Calculations on the (112̄0) surface of GaAl₄P₄As [R3m, no. 160] (3.9 Å film) with AM05 yield an IP of 5.7 eV.
With HSE06@PBE, we obtain for CdYO₂Br [P2₁/m, no. 11] a theoretical electronic band gap of 3.8 eV.
Calculations on a neutral cadmium monovacancy (site 3 of 3) in Cd₃Zn₅S₄Se₄ [P1, no. 1] (32-atom cell) with PBEsol (remark: doubtful) yield a total magnetic moment per cell of 0.223 μ_B and a largest on-site spin moment of 0.056 μ_B.
With LDA, we obtain for the (110) surface of chalcopyrite CuInSe₂ [I4̄2d, no. 122] (4.1 Å film) a theoretical smallest valence-to-conduction band gap at the same k-point of 1.337 eV. In experiments on bulk CuInSe2 (chalcopyrite, I-42d), the band gap is 1.02 eV.
With PBE+D3(BJ), we obtain for a neutral vanadium monovacancy in MoVS₂Se₂ [P6̄m2, no. 187] (24-atom cell, from the pure elements) a defect formation energy of 5.4 eV.
Calculations on a bismuth dopant on a tin site (next to 4 S and 2 Se) in Sn₄S₅Se₃ [Cm, no. 8] (12.5% Bi) with PBEsol yield a lattice parameter a of 12.71 Å, a length of lattice vector b of 7.550 Å, a lattice parameter c of 7.468 Å, an average distance from the dopant site to its 6 nearest neighbors of 2.764 Å and a relative variation of the volume per atom of 1.665 %.
With r²SCAN+D4, we obtain for the (010) surface of In₂AlP₂Sb [Imm2, no. 44] (8.6 Å film) an IP of 4.8 eV.
With PBE, we obtain for a germanium dopant on a silicon site (site 5 of 6) in HfTiSi₂ [Cm, no. 8] (6.25% Ge) an electronic density of states near the Fermi level (within about 0.4 eV) of 0.349 states/eV per atom.
Calculations on cubic Na₃SbSe₄ [I4̄3m, no. 217] with PET-OMat-S (machine-learned potential) yield a G_Hill of 2.80 GPa, a Young's modulus E in the Hill approximation of 7.99 GPa, a C11 of 27.29 GPa, a C12 of 12.59 GPa, a C44 of 1.28 GPa and a νH of 0.424.
Calculations on the (001) surface of rock-salt TiN [Fm-3m] (10.5 Å film) with r²SCAN yield an E_vac − EF of 2.8 eV. In experiments on TiN (Fm-3m), the work function is 4.7 eV.
Calculations on the (010) surface of Pt₆STe₅ [Cm, no. 8] (5.8 Å film) with PET-MAD-S 1.6 (machine-learned potential) yield a γ_surf of 1.0 J/m².
With HSE06@PBE, we obtain for GeO₂ [P6₃/mmc, no. 194] a theoretical electronic band gap of 4.1 eV. When GeO2 (rutile, P42/mnm) is measured, the band gap is 4.68 eV (10 K, optical absorption).